Calculated properties

Sr4OSe3 in Pmmm / DFT (PBEsol) (remark: doubtful) / mean electron effective mass: 0.45 m_e
GaAl2Sb3 in P3m1, at 2 GPa / DFT (PBEsol) (remark: without LO-TO splitting) / highest zone-center phonon frequency: 335 cm-1
SrGaB2O6 in R-3 / DFT (r2SCAN) / density of states within about 0.4 eV of the Fermi level: 0.552 states/eV per atom
Ta3NbC2Se4 in Cm / r²SCAN+D3(BJ) / mean distance from Nb to its 3 nearest neighbours: 2.256 Å / mean distance from Ta to its 3 nearest neighbours: 2.230 Å
tetragonal BaO2 in I4/mmm, -0.75% uniaxial strain along [110] / hybrid DFT (HSE06) / lattice constant a: 3.794 Å / density: 5.687 g/cm³ / mean distance to the nearest neighbour: 1.879 Å / shortest distance from O to its first shell of neighbours: 1.469 Å / longest distance from O to its first shell of neighbours: 1.469 Å / mean transverse strain: 0.205 %; vs experiment: unstrained BaO2 (I4/mmm): a = 3.78 Å (diffraction); unstrained BaO2 (tetragonal, I4/mmm): density = 5.43 g/cm³
CuCd2GaSe4 in I-4 / DD-r²SCANH / calculated band gap: 1.25 eV
LaScGe2O7 in C2 / DFT (r2SCAN) / calculated band gap: 4.66 eV
Ir2ZnGa in P4/mmm / hybrid DFT (HSE06) / calculated band gap: 0.00 eV
ScPd6Sb in P4/mmm / optB88-vdW / formation energy: -0.61 eV/atom
WMoRuPt in Pmmm / hybrid DFT (HSE06) (remark: doubtful: it includes the strain energy of another functional's geometry) / formation energy: -0.21 eV/atom
Nb4SiCN2 in Pmm2 / DFT (r2SCAN) / volume: 12.6 Å³/atom
Cu2InScO4 in C2/m / evGW0@r²SCAN / calculated smallest direct gap: 2.736 eV